Calculated properties

compound	space group	method	volume [Å³ per atom]	experiment
CsMnAs	#129	r2SCAN+rVV10	28.2	-
CsCrF$_{3}$	#127	r2SCAN+U	16.9	-
Mg$_{3}$SiS$_{4}$Br$_{2}$	#141	DFT-r2SCAN	20.9	-
LaNi$_{2}$P$_{4}$	#139	DFT-r2SCAN	16.6	-
NaMgH3	Pnma	DFT-r2SCAN	11.0	volume 11.39 Å³/atom (diffraction)
DySeF	#129	DFT-r2SCAN	17.6	-
W$_{3}$TeSe$_{5}$	#8	optB86b-vdW	21.6	-
LaCo12B6	R-3m	DFT-r2SCAN	10.0	-
Sr3Si2O7	I4/mmm	DFT-r2SCAN	11.1	-
Ra$_{2}$PbSn$_{2}$S$_{5}$	#2	r2SCAN+rVV10	29.4	-
Sr2Lu2S5	Cm	r2SCAN+rVV10	24.5	-
Cs2NaMoCl6 double perovskite	Fm-3m	r2SCAN+rVV10	27.7	-
CsKMn$_{3}$Al$_{2}$O$_{9}$	#63	r2SCAN+U	13.0	-
wurtzite LaN	-	DFT-PBE	22.1	LaN (Fm-3m): volume 18.50 Å³/atom (diffraction)
Na$_{2}$HfO$_{3}$	#12	DFT-PBE	12.7	-
YOs$_{2}$O$_{6}$	#11	DFT-r2SCAN	11.6	-
YScMgCd	#216	DFT-r2SCAN	24.5	-
Ti$_{5}$As$_{6}$	#12	DFT-r2SCAN	18.4	-
Sr2PdH4	Cmc21	DFT-r2SCAN	15.7	-
PCl$_{5}$	#215	rev-vdW-DF2	29.7	-
ScVH$_{4}$	#123	DFT-r2SCAN	7.6	-
K$_{2}$AgBSe$_{4}$	#2	r2SCAN+rVV10	28.6	-
Th3P4-type U$_{3}$As$_{4}$	-	DFT-PBE	21.9	-
AgScSeS	#160	DFT-HSE06	22.5	-